Computed values

crystal & space group & system & expt. & functional & remark & result \\
\hline
TaNiGa & F-43m & - & - & LDA & doubtful: the gap is so narrow that the bands may be inverted & average electron effective mass 0.23 m_e \\
Y2FePt3Si4 & P-4m2 & - & - & SevenNet-l3i5 (machine-learned potential) & without LO-TO splitting & ω$_{max}$(Γ) 392 cm^-1 \\
Mg6TiO8 & Fm-3m & -1% uniaxial strain along [001] & - & GGA-PBEsol & - & minimum optical phonon frequency ω$_{min}$ at the Γ point (imaginary modes negative) 188.9 cm^-1 \\
TaNb$_2$S$_3$Se$_3$ & P3m1 & - & - & r²SCAN+D3(BJ) & - & DOS within ~0.2 eV of E$_F$ 0.600 states/eV per atom \\
Ga$_4$Al$_2$N$_5$P & Cm & P = 6 GPa & - & LAK & - & absorption edge at α = 10 μm⁻¹ 4.232 eV; R at 589 nm 17.41 %; 589 nm refractive index 2.432; absorption index k at 589 nm 0.006; 193 nm refractive index 2.937; absorption index k at 193 nm 1.162 \\
AgInTeS & I2$_1$2$_1$2$_1$ & - & - & HSE03 & - & computed minimum vertical band gap 0.954 eV \\
MnCo2Zn & Fm-3m & - & - & r²SCAN & - & net magnetization 1.47 μB/atom \\
Ta2W3TiC6 & P4mm & - & - & LDA & doubtful: it includes the strain energy of another functional's geometry & formation energy per atom -0.35 eV/atom \\
KTlInTiCl$_6$ & R3 & biaxially strained by +1% in the (11$\bar{2}$0) plane & - & r²SCAN & - & net magnetization 0.10 μB/atom \\
Mn2CoSi & F-43m & - & - & r²SCAN & - & DOS within ~0.2 eV of E$_F$ 0.831 states/eV per atom; average Fermi velocity 3.064 10⁵ m/s; spin polarization near the Fermi level -55.58 %; largest atomic spin magnetic moment 3.575 μ_B \\
Sc$_2$NiSi$_4$ & Ibam & - & - & SevenNet-l3i5 (machine-learned potential) & - & volume 16.7 A^3/atom \\
Nb$_4$WB$_6$ & Cmmm & - & - & PET-OMat-S (machine-learned potential) & without LO-TO splitting & ω$_{max}$(Γ) 785 cm^-1 \\
BaNa$_2$GeSSe$_3$ & Cm & - & - & r²SCAN & - & computed E$_g$ 2.10 eV \\
MoPt2Se4Te2 & Cm & - & - & r²SCAN+rVV10 & - & net magnetization 0.11 μB/atom \\
Mg$_2$PtAl & P6$_3$/mmc & - & - & PET-OMat-S (machine-learned potential) & without LO-TO splitting & ω$_{max}$(Γ) 329 cm^-1 \\
Nb$_2$Au$_4$Cd$_3$ & P$\bar{3}$m1 & - & - & LAK & - & DOS within ~0.2 eV of E$_F$ 0.526 states/eV per atom \\
Ag$_8$Li & P$\bar{3}$m1 & constrained to the Ag$_8$Cu lattice & - & SG4 & - & DOS within ~0.2 eV of E$_F$ 0.266 states/eV per atom \\
InAg2Sb & P4/mmm & - & - & GGA-PBEsol & without LO-TO splitting & ω$_{max}$(Γ) 141 cm^-1 \\
FeIr2Rh & I-4m2 & - & - & vdW-DF-cx & - & DOS within ~0.2 eV of E$_F$ 1.060 states/eV per atom; average Fermi velocity 3.584 10⁵ m/s; spin polarization near the Fermi level 4.18 %; largest atomic spin magnetic moment 2.479 μ_B \\
TiZr$_6$Bi & P$\bar{3}$ & - & - & HSE06 & doubtful: it includes the strain energy of another functional's geometry & total energy with respect to the Pm$\bar{3}$-ordered phase 3.194 meV per atom \\
La2Zr2O7 & Fd-3m & +1.2% biaxial strain in the (111) plane & - & HSE06 & - & average electron effective mass 0.84 m_e \\
IrMn$_7$ & Fm$\bar{3}$m & - & - & PBEsol+SOC & doubtful & net magnetization 0.10 μB/atom \\
La$_2$ScFeO$_6$ & P$\bar{6}$m2 & - & - & MS2 & - & formation energy per atom -2.74 eV/atom \\
BaTiP$_2$ & Cmcm & - & - & GGA-PBEsol & - & formation energy per atom -1.03 eV/atom \\
chalcopyrite AgAlSe$_2$ & I$\bar{4}$2d & uniaxially strained by -1% along [001] & unstrained AgAlSe2 (I-42d): volume = 23.83 Å³/atom (diffraction) & r²SCAN & - & volume 24.5 A^3/atom \\
ZrP$_2$O$_6$H$_2$ & P$\bar{3}$m1 & - & volume = 12.89 Å³/atom (diffraction) & HSE06+D3(BJ) & - & volume 12.3 A^3/atom \\
Ca$_2$FeNi$_3$P$_4$ & P$\bar{4}$m2 & - & - & r²SCAN & not the ground state & DOS within ~0.2 eV of E$_F$ 0.445 states/eV per atom; spin polarization near the Fermi level -3.27 %; largest atomic spin magnetic moment 2.239 μ_B \\
Sn$_4$Ge$_2$STe$_5$ & P3m1 & - & - & MACE-MPA-0 (machine-learned potential) & - & C44 3.97 GPa; Voigt-Reuss-Hill Poisson ratio ν$_{VRH}$ 0.349; longitudinal wave speed c$_L$ in a polycrystal 2.352 km/s; S-wave velocity of the polycrystalline material 1.133 km/s; elastic Debye temperature θ$_D$ 121.6 K \\
Y$_4$Au$_4$SiGe$_3$ & Cm & biaxially strained by -2.4% in the (010) plane & - & optB88-vdW & - & DOS within ~0.4 eV of E$_F$ 0.367 states/eV per atom \\
Au$_2$CdGeS$_3$Se & Cm & - & - & PET-OMat-S (machine-learned potential) & doubtful: the cell is unstable against strain in DFT & G$_{VRH}$ 9.99 GPa; E$_{VRH}$ 26.14 GPa; Voigt-Reuss-Hill Poisson ratio ν$_{VRH}$ 0.309; longitudinal wave speed c$_L$ in a polycrystal 2.398 km/s; S-wave velocity of the polycrystalline material 1.262 km/s; elastic Debye temperature θ$_D$ 143.7 K \\
AuAlSe$_2$ & R$\bar{3}$m & - & - & rev-vdW-DF2 & - & formation energy per atom -0.49 eV/atom \\
PbBrCl & Cmmm & constrained to the CaBrCl lattice & - & rev-vdW-DF2 & - & computed minimum vertical band gap 2.375 eV \\